Calculated properties

Compound  Space group  System  Functional  Remark  Result  measured
Y2Ag2SeSTe2  Cm  -  MACE-MPA-0 (machine-learned potential)  -  volume per atom 27.0 Å³/atom  -
Hf-Ru-Rh compound Hf<sub>2</sub>RuRh  No. 225  neutral interstitial H (H<sub>i</sub>), supercell of 32 atoms  DFT-r2SCAN  -  largest host-atom relaxation distance 0.263 Å  -
SnSe  P21/m  sheet, 2 layers  rVV10  doubtful: the cells may differ in a second way, such as a distortion that only some of them made, so their differences needn't come from the stated change  conduction-band effective mass 0.15 mₑ  -
CN  No. 58  Ga on the C site (Ga<sub>C</sub>), 1 in every 32 substituted  DFT-HSE06  -  ΔE<sub>sub</sub> 4.88 eV  -
Ba-Ca compound Ba<sub>3</sub>Ca  -  (110) surface slab, around 14 Å in thickness  vdW-DF3-opt1  -  density of states within about 0.2 eV of the Fermi energy 1.546 states/eV per atom  -
W-Rh-Al compound WRh<sub>2</sub>Al  No. 123  neutral Rh-on-Al antisite (Rh<sub>Al</sub>), supercell of 32 atoms  OFR2  -  density of states within about 0.4 eV of the Fermi energy 0.511 states/eV per atom  -
HfTa2Si2  P4/mbm  neutral Si vacancy, 40-atom cell, from the pure elements  TM  doubtful: it includes the strain energy of another functional's geometry  defect formation enthalpy ΔH<sub>f</sub> 3.10 eV  -
Y-Ru-Ni compound Y<sub>3</sub>Ru<sub>2</sub>Ni  No. 123  (101) facet, d<sub>slab</sub> = 9.6 Å  DFT-r2SCAN  -  surface energy per unit area 1.85 J m-2  -
GaS (gallium sulfide)  No. 38  -  rev-vdW-DF2  -  volume per atom 21.7 Å³/atom  GaS (P63/mmc): volume = 21.57 Å³/atom (diffraction)
Ca-Pt-Au-Sn compound Ca<sub>2</sub>Pt<sub>4</sub>AuSn<sub>3</sub>  No. 21  Cd on the Sn site (Cd<sub>Sn</sub>) (5-fold site), 1 in every 9 substituted  MS-B86bl  -  density of states within about 0.4 eV of the Fermi energy 0.404 states/eV per atom  -
BaAl2Te4  P4/nbm  (100) surface, 4.2 Å film  BLYP+D3  -  ionization potential (IP) 4.74 eV  -
Ba<sub>2</sub>Cu<sub>2</sub>Cd<sub>2</sub>S<sub>5</sub> (barium copper cadmium sulfide)  No. 12  Ni on the Cu site (Ni<sub>Cu</sub>), 1 in every 6 substituted  r²SCAN+rVV10  -  total magnetic moment per cell 1 μB; maximum local spin moment 0.808 μB  -